Experiment gives CrBr3 (R-3) a formation enthalpy of -427 kJ/mol (298 K). Calculations on CrBr3 [R-3] with RPBE (remark: it relaxed far from the starting structure) yield a ΔH_f of -0.82 eV/atom.
Calculations on D022 VNi3 with OFR2 yield a ΔH_f of -0.26 eV/atom.
When Sc5Pb3 (P63/mcm) is measured, the formation enthalpy is -490 kJ/mol, or -0.635 eV per atom (give or take 0.03, by direct synthesis calorimetry). Calculations on Sc5Pb3 [P63/mcm] with revPBE yield a ΔH_f of -0.45 eV/atom.
With r2SCAN0, we obtain for SrAuSi3 [I4mm] a ΔH_f of -0.36 eV/atom.
With r2SCAN+D3, we obtain for GaNb4S8 [F-43m] a ΔH_f of -1.21 eV/atom.
Calculations on ZrTe3O8 [Ia-3] with r²SCAN yield a ΔH_f of -1.75 eV/atom.
Experiment gives MoO3 (Pnma) a formation enthalpy of -745.2 kJ/mol (molybdite, 298 K). Calculations on α-MoO3 [Pnma] with revTPSS (remark: it relaxed far from the starting structure) yield a ΔH_f of -1.82 eV/atom.
Experimentally, MgAg (Pm-3m) has a formation enthalpy of -37 kJ/mol. With PBE+D3, we obtain for B2 MgAg [Pm-3m] a ΔH_f of -0.27 eV/atom.
Measurements on TiAl3 (I4/mmm) find a formation enthalpy of -149.6 kJ/mol, or -0.38763 eV/atom (from fcc Al and alpha-Ti). Calculations on D022 TiAl3 with LDA yield a ΔH_f of -0.41 eV/atom.
Calculations on CsB3O5 [P212121] with PBE0 yield a ΔH_f of -2.52 eV/atom.
As measured, Ti5Si3 (P63/mcm) has a formation enthalpy of -592 kJ/mol (high-temperature direct synthesis calorimetry). With LDA, we obtain for Ti5Si3 [P63/mcm] a ΔH_f of -0.82 eV/atom.
In experiments on LaSb (Fm-3m), the formation enthalpy is -70.8 kcal/mol, or -1.54 eV/atom (NaCl type). With r2SCAN+rVV10, we obtain for rock-salt LaSb [Fm-3m] a ΔH_f of -1.52 eV/atom.